epsilon-ditungsten carbide, (11-20) slab, 7.8 Å thick layer by HSE06 => density of states within about 0.2 eV of the Fermi level 0.460 states/eV per atom
YPd3Ga4 (P4/mmm) by r2SCAN+D3(BJ) => density of states within about 0.4 eV of the Fermi level 0.444 states/eV per atom
WCo4Rh4 (Cm) by r2SCAN-L => density of states within about 0.4 eV of the Fermi level 1.203 states/eV per atom, spin polarisation near the Fermi level -41.95 %, largest spin moment on one atom 1.685 μB
MgSc3Au2 (Pmc21), In substituting for Mg, 1 in 4 by PBEsol => substitution energy -0.21 eV
Co4PtNi8 (C2/m) by PBEsol => density of states within about 0.4 eV of the Fermi level 1.270 states/eV per atom, spin polarisation near the Fermi level -63.40 %, largest spin moment on one atom 1.752 μB
rhombohedral aluminum carbide, sodium-for-aluminum substitution (1-fold site), Na doping level: 2.78% by r2SCANh => calculated widest gap near the Fermi level 1.473 eV, calculated gap between filled and empty levels 0.000 eV, largest spin moment on one atom 0.390 μB [experiment: undoped Al4C3 (R-3m): band gap 2.3 eV (single crystal, optical absorption)]
In2Ga2Al3As7 (Cm), cadmium-for-aluminum substitution (site 3 of 3), 1 out of 9 by HSE06 (remark: doubtful: the run may have ended in a false, metastable or unconverged electronic or spin state) => calculated widest gap near the Fermi level 0.919 eV
Hf3Se4 (C2/m) by HSE06 => density of states within about 0.2 eV of the Fermi level 0.381 states/eV per atom